Hg3SbS4Cl (R3m, rhombohedral) was studied in DD-RSH-CAM with spin-orbit coupling, where its theoretical lowest direct band-to-band transition energy minus band gap in DD-RSH-CAM equals 0.04 eV. HgIBr (mercury(II) bromide iodide) (I212121, orthorhombic) was studied in HSE06, where its theoretical E_g equals 2.5 eV. Measurements on HgIBr (alloy, Cmc21) find a band gap of 2.7 eV (approximate absorption edge from UV-vis diffuse reflectance). K2SbAsSe4 (C2, monoclinic) was studied in HSE06, where its theoretical E_g equals 1.8 eV. the lithium aluminum hydride Li5Al6H4 (R-3m, rhombohedral) was studied in r²SCAN+rVV10, where its root mean square Fermi velocity equals 9.81 10⁵ m/s, its minimum directional plasma frequency equals 0.37 eV, its product of bulk resistivity and electron mean free path equals 17.0 10⁻¹⁶ Ω m², its resistivity–mean free path product along the most favorable axis equals 11.4 10⁻¹⁶ Ω m², its largest plasma energy ħω_p along any direction equals 6.94 eV and its ħω_p,max − ħω_p,min equals 6.57 eV. Al3SiCN3 (Pmn21) was studied in r²SCAN+D4, where its electron DOS mass equals 1.47 m_0, its smallest vertical gap to the next band up among states near the conduction band edge equals 0.00 eV, its smallest principal value of the conduction-band effective mass tensor equals 0.45 m_0, its maximum directional electron effective mass equals 0.58 m_0, its energy of the next band above the CBM at the same k-point, relative to the CBM equals 1.43 eV and its hole DOS mass equals 1.73 m_0. Within r2SCAN, RbCaIrH6 (F-43m) (remark: without LO-TO splitting) is found to have a maximum zone-center phonon frequency (no LO-TO splitting) of 2035 cm^-1. Within r2SCAN, the strontium copper germanide SrCu2Ge2 (I4/mmm, tetragonal) is found to have a solar absorptivity of a planar surface of 44 %, a plasmonic figure of merit −ε′/ε″ at 555 nm of 0.00, a R at 555 nm of 38 %, a daylight transmittance at a film thickness of 10 nm of 39 %, a difference in %R between polarizations (λ = 555 nm) of 14 points and a principal plasma energy ratio ħω_p,mid/ħω_p,max of 0.79. Cs2AgAlAs2 (Ibam) was studied in r2SCAN, where its mass density equals 5.14 g/cc, its energy relative to the most stable decomposition products equals 40 meV per atom and its crystal binding energy relative to isolated atoms equals 2.82 eV atom⁻¹. CsI2F (P4/mmm) was studied in r²SCAN+rVV10, where its net spin moment equals 0.0 μB per atom. Within r²SCAN+rVV10, the silver magnesium aluminum chloride AgMgAlCl6 (P312, trigonal) is found to have a theoretical minimum direct band gap of 4.33 eV. Na2Ca2NCl3 (R-3m) was studied in r2SCAN, where its net spin moment equals 0.0 μB per atom. HfZrO4 (HZO) (I-4m2, tetragonal) was studied in PBEsol, where its formation energy equals -3.5 eV atom⁻¹. RaBaPb2 (Amm2) was studied in linear response in PBEsol, where its λ equals 0.23. Within r²SCAN+rVV10, KSnBiAs2 (R3m) is found to have a net spin moment of 0.0 μB per atom. AcGaO3 (Pm-3m) was studied in r2SCAN, where its shear modulus G equals 113 GPa and its tensile modulus equals 283 GPa. Ba2BiNbO6 (Fm-3m) was studied in HSE06, where its theoretical minimum direct band gap equals 3.24 eV. As measured, Ba2BiNbO6 (double perovskite, R-3) has a smallest direct gap of 3.24 eV (film, UV-vis transmission and reflection).